{"formula": "ordered Cs0.5Rb1.5S", "sg": "P-4m2", "case": "lattice fixed to that of CsRb3Se2", "xc": "HSE06", "computed Eg^dir [eV]": 2.645}
{"formula": "cuprous selenide", "sg": "Pn-3m", "xc": "PBEsol", "computed Eg^dir [eV]": 1.651, "measured": "Cu2Se (fluorite, Fm-3m): band gap 1.2 eV (300 K, direct, uncertain)"}
{"formula": "Sn2GeSi", "sg": "P-4m2", "xc": "r²SCAN", "computed Eg^dir [eV]": 0.280}
{"formula": "Cs2ZnTiTe4", "sg": "I-42m", "xc": "PBEsol", "computed Eg^dir [eV]": 1.322}
{"formula": "MgGa2SnAs4", "sg": "I-42m", "xc": "LDA", "computed Eg^dir [eV]": 0.157}
{"formula": "CdZn5Se3Te3", "sg": "P3m1", "xc": "r²SCAN", "computed Eg^dir [eV]": 0.544}
{"formula": "ordered In1.5Al0.5S3", "sg": "Cm", "xc": "HSE06+D3(BJ)", "computed Eg^dir [eV]": 1.815}
{"formula": "Rb2CdZnF6", "sg": "Fm-3m", "xc": "DD-RSH-CAM", "computed Eg^dir [eV]": 9.355}
{"formula": "tetragonal strontium dicarbide", "sg": "I4/mmm", "case": "(001)-plane biaxial strain: -4.5%", "xc": "LAK", "computed Eg^dir [eV]": 2.658}
{"formula": "Cd4HgZnS6", "sg": "P3m1", "xc": "RS-DDH", "computed Eg^dir [eV]": 1.842}
{"formula": "half-Heusler LuNiSb", "sg": "F-43m", "case": "at 8 GPa", "xc": "HSE06", "computed Eg^dir [eV]": 1.692}
{"formula": "YGa2AlN4", "sg": "I-4", "xc": "r²SCAN+rVV10", "computed Eg^dir [eV]": 2.925}
{"formula": "B3N2As", "sg": "I-4m2", "case": "+0.75% uniaxial strain along [110]", "xc": "PBEsol", "computed Eg^dir [eV]": 0.817}
{"formula": "CdZn3Se2STe", "sg": "Cm", "xc": "r²SCAN", "computed Eg^dir [eV]": 1.329}
{"formula": "magnesium boronitride", "sg": "P4/mmm", "case": "+3% biaxial strain in (001), no Poisson relaxation", "xc": "mBJ", "computed Eg^dir [eV]": 1.242}
{"formula": "ordered Mg0.25Cd0.75S", "sg": "P-43m", "case": "(001)-plane biaxial strain: -1.6%", "xc": "DD-PBE0", "computed Eg^dir [eV]": 2.963}
{"formula": "delafossite silver aluminum oxide", "sg": "R-3m", "case": "(0001)-plane biaxial strain: -1%", "xc": "DD-RSH-CAM", "computed Eg^dir [eV]": 5.049}
{"formula": "GaAlAsSb", "sg": "Pmm2", "case": "-1% biaxial strain in the (001) plane", "xc": "WC", "remark": "doubtful: the gap is so narrow that the bands may be crossed or inverted", "computed Eg^dir [eV]": 0.263}
{"formula": "CaOsO4", "sg": "I41/a", "xc": "r²SCANh", "computed Eg^dir [eV]": 1.722, "maximum atom-resolved spin moment [μ_B]": 1.161}
{"formula": "KB3S5", "sg": "P1", "case": "+2.4% uniaxial deformation along [010]", "xc": "r²SCAN", "computed Eg^dir [eV]": 2.972}
{"formula": "ordered PbSe0.5Te0.5", "sg": "P3m1", "case": "at a pressure of 0.5 GPa", "xc": "HISS", "computed Eg^dir [eV]": 1.344, "measured": "PbSe0.5Te0.5 (alloy, Fm-3m) at ambient pressure: band gap 0.3 eV (300 K, optical gap)"}
{"formula": "AgPN2", "sg": "I-42d", "xc": "MS0", "computed Eg^dir [eV]": 2.876}
{"formula": "Zn3Al2O6", "sg": "R3m", "xc": "LDA", "computed Eg^dir [eV]": 1.696}
{"formula": "CuAgCdSiS2Te2", "sg": "C2", "xc": "evGW0@r²SCAN", "computed Eg^dir [eV]": 1.119}